DFT results

According to HSE06@PBE, a (001)-oriented alpha-cristobalite silicon(IV) oxide surface (#92) (d_slab = 7.1 Å) has an IP of 9.50 eV. Experimentally, SiO2 (amorphous) has an ionisation energy of 9.4 eV.
At the WC level, neutral antisite Ti on the Ta sublattice in TiTaSi4 (#22) (36-atom supercell, referenced to the pure elements) (remark: doubtful: it includes the strain energy of another functional's geometry) shows an energy of formation of -0.36 eV.
At the DFT (PBEsol) level, B4P3N (#215) shows a CBM effective mass of 0.44 mₑ.
According to DFT (PBE), a (100)-oriented GeSi2 surface (#119) (H-terminated 3.9 Å slab) has a centre-to-centre vertical distance between the film's highest and lowest atoms other than hydrogen of 1.984 Å and a minimum pair distance r_min (H atoms omitted) of 2.353 Å.
According to PBEsol+D3(BJ), Ga substituting for Sn (site 1 of 2) in SnGeSiN4 (Pm) (1 in 4) (remark: doubtful: it includes the strain energy of another functional's geometry) has a substitution energy of 0.03 eV.
At the GLLB-SC level, a (11-20)-oriented CuPt-ordered GaP0.5As0.5 surface (#160) (d_slab = 4.0 Å) shows a theoretical bandgap of 2.85 eV. Experiment gives bulk GaP0.5As0.5 (alloy, F-43m) a band gap of 2.0 eV (300 K).
According to DFT (r2SCAN), Na2CrO4 (Cmcm) (remark: doubtful) has a length of lattice vector a of 5.842 Å, a unit cell dimension b of 9.152 Å and a length of lattice vector c of 7.085 Å. Experiment gives it a = 5.862, b = 9.251, c = 7.145 Å (diffraction, on the paper's own axes).
At the DFT (PBEsol) level, a neutral Y-site vacancy in Y2ScAlO6 (#148) (40-atom supercell, referenced to the pure elements) shows an energy of formation of 12.30 eV.